First-principles data

Compound  Space group  Theory  Mean atomic volume [Å³/atom]  measured
C6H12ClNO2  P21  r2SCAN+rVV10  9  volume 9.16 Å³/atom (173 K, diffraction)
triclinic C14H12O2S2  P-1  r2SCAN+rVV10  10  -
cubic Y4IrAl12  Im-3m  r2SCAN  19  -
monoclinic Cs2Er2US6  C2/m  r2SCAN+rVV10  31  -